First-principles data

Within AFQMC, BaZnBiH [P3m1] is found to have a crystal binding energy relative to isolated atoms of 2.724 eV per atom.

AuGa [P21/m] (lattice fixed to that of AuSn) was studied in PBEsol, where its D(E) averaged from about 0.2 eV below to about 0.2 eV above E_F equals 0.344 states/eV per atom, its Fermi velocity averaged over the Fermi surface equals 9.433 10⁵ m/s, its polarization-averaged intraband plasma energy equals 7.061 eV and its bulk resistivity × MFP, directional mean equals 11.15 10⁻¹⁶ Ω m².

Within MACE-MPA-0 (machine-learned potential), FeMnNi [I4mm] is found to have a Hill-averaged shear modulus G_H of 75.05 GPa, a Hill-averaged Young's modulus of 184.2 GPa, a C11 of 234.7 GPa, a C12 of 9.89 GPa, a C13 of 86.71 GPa and a C33 of 177.2 GPa. In experiments on FeMnNi (alloy, Fm-3m), the shear modulus is 76.1 GPa (293 K).

Within rVV10, PdPtAg10 [C2/m] is found to have a theoretical VBM–CBM gap of 0.00 eV.